BCuSSe (space group Cc, monoclinic) (at 16 GPa) was studied in hybrid DFT (HSE06), where its calculated direct band gap equals 2.006 eV and its orientationally averaged effective hole mass (harmonic average) equals 0.344 m_0.
PF3 (space group Ama2) was studied in HSE06+D3, where its calculated direct band gap equals 7.513 eV and its orientationally averaged effective hole mass (harmonic average) equals 4.989 m_0.
Within hybrid DFT (HSE06), BrI6Rb (space group R-3m, rhombohedral) (remark: doubtful: the step to a band edge, which was taken from another method's bands, may not hold here) is found to have a calculated direct band gap of 1.770 eV.
Within GW (G0W0 from PBE), Cd2MgS3 (space group P3m1, trigonal) is found to have a calculated direct band gap of 2.600 eV.
O2Sr (space group Pnma, orthorhombic) (+0.8% biaxial strain in the (001) plane) was studied in hybrid DFT (HSE06), where its calculated direct band gap equals 4.774 eV and its median photon energy of the optical transitions equals 11.66 eV.
Within mTASK, CSe2 (space group P4_2/mnm, tetragonal) is found to have a calculated direct band gap of 3.541 eV.
AgCN (space group R3m) (-1% biaxial strain in the (11-20) plane) was studied in r²SCAN+D3(BJ) (remark: doubtful: it relaxed to a cell whose proportions differ from the given one's by over 8%), where its calculated direct band gap equals 3.534 eV.
Within DSH, AtBa2NaO6 (space group Fm-3m, cubic) (-3.6% uniaxial strain along [001], other dimensions held) is found to have a calculated direct band gap of 4.549 eV.
PbSSeSr (space group R3m, rhombohedral) was studied in hybrid DFT (HSE06), where its calculated direct band gap equals 2.303 eV and its orientationally averaged effective hole mass (harmonic average) equals 0.381 m_0.
alpha-CF4 (at 1 GPa) was studied in DD-r²SCANH, where its calculated direct band gap equals 17.32 eV.
PbZnTe2 (space group R3m) (+1% biaxial strain in the (0001) plane) was studied in DD-r²SCANH, where its calculated direct band gap equals 1.374 eV.
corundum-type In2O3 (+4.5% shear strain between [1-100] and [11-20]) was studied in hybrid DFT (HSE06), where its calculated direct band gap equals 2.703 eV, its total energy per atom referenced to zero strain equals 5.912 meV/atom and its shear stress equals 3.284 GPa. Experimentally, unstrained In2O3 (cubic, Ia-3) has a band gap of 2.8 eV.
β-SSn (+3% biaxial strain in the (001) plane) was studied in hybrid DFT (HSE06), where its calculated direct band gap equals 1.254 eV, its total energy per atom referenced to zero strain equals 6.769 meV/atom and its average in-plane normal stress (+ tensile, − compressive) equals 1.366 GPa. Measurements on unstrained SSn (alpha-SSn, orthorhombic Pnma) find a smallest direct gap of 1.39 eV (single crystal, 27 K, spectroscopic ellipsometry).
C10H8BCl2N2 (space group P-1) (at 4 GPa) was studied in r²SCAN0, where its calculated direct band gap equals 1.171 eV.
Within HSE12, BaN2Si (space group I-42d, tetragonal) is found to have a calculated direct band gap of 4.001 eV and an orientationally averaged effective hole mass (harmonic average) of 0.714 m_0. When BaN2Si (Cmce) is measured, the band gap is 4.1 eV (powder, diffuse reflectance).
Within DFT (r2SCAN), AlCaNO (space group Pca2_1, orthorhombic) is found to have a calculated direct band gap of 2.753 eV.
Within rVV10, AsOF (space group P21) is found to have a calculated direct band gap of 4.134 eV.
Within hybrid DFT (HSE06), CaF6HgRb2 (space group Fm-3m, cubic) is found to have a calculated direct band gap of 5.610 eV and an orientationally averaged effective hole mass (harmonic average) of 1.621 m_0.
Within HSEsol, Cl6In2Zr (space group P-31m, trigonal) (at 3 GPa) is found to have a calculated direct band gap of 2.287 eV.
Within WC, NO3Sr2Ta (space group Immm, orthorhombic) is found to have a calculated direct band gap of 0.614 eV.
AlCuO5Sc2 (space group P3m1, trigonal) was studied in r²SCAN+rVV10, where its calculated direct band gap equals 0.325 eV.
Within r²SCAN+D3(BJ), AsS (space group C2/c, monoclinic) (at 3 GPa) is found to have a calculated direct band gap of 1.667 eV.
Br2CaClRb (space group Cmcm, orthorhombic) (on the lattice of KCaClBr2) was studied in hybrid DFT (HSE06), where its calculated direct band gap equals 6.178 eV.
Within r²SCAN+rVV10, PdAl2F8 (space group C2/m) (remark: doubtful: a missing or small moment may come from starting with too little spin, or none) is found to have a calculated direct band gap of 0.386 eV.
Within HSE06+D3(BJ), C10H6N4O4 (space group Fmmm, orthorhombic) is found to have a calculated direct band gap of 2.997 eV and an orientationally averaged effective hole mass (harmonic average) of 1.743 m_0.
Within hybrid DFT (HSE06), MgSe5Te2Zn6 (space group R3m, rhombohedral) (+0.8% biaxial strain in the (0001) plane) is found to have a calculated direct band gap of 1.301 eV.
Within r²SCAN+D3(BJ)-ATM, C6H10Cl4N4Sn (space group P-1, triclinic) (at 4 GPa) is found to have a calculated direct band gap of 1.603 eV.
Within hybrid DFT (HSE06), TiSn2S6 (space group P-31m) is found to have a calculated direct band gap of 1.199 eV.
Within hybrid DFT (HSE06), CuI5Na4 (space group R-3m, rhombohedral) is found to have a calculated direct band gap of 3.401 eV.
wurtzite MgS was studied in DFT (PBEsol), where its calculated direct band gap equals 3.314 eV.
Within hybrid DFT (HSE06), ordered Mg0.375Hg0.125Zn0.5Te (space group P3m1, trigonal) is found to have a calculated direct band gap of 1.450 eV and an orientationally averaged effective hole mass (harmonic average) of 0.327 m_0.
C9H5F3MoO3 (space group P1, triclinic) (at 4 GPa) was studied in rVV10, where its calculated direct band gap equals 2.857 eV.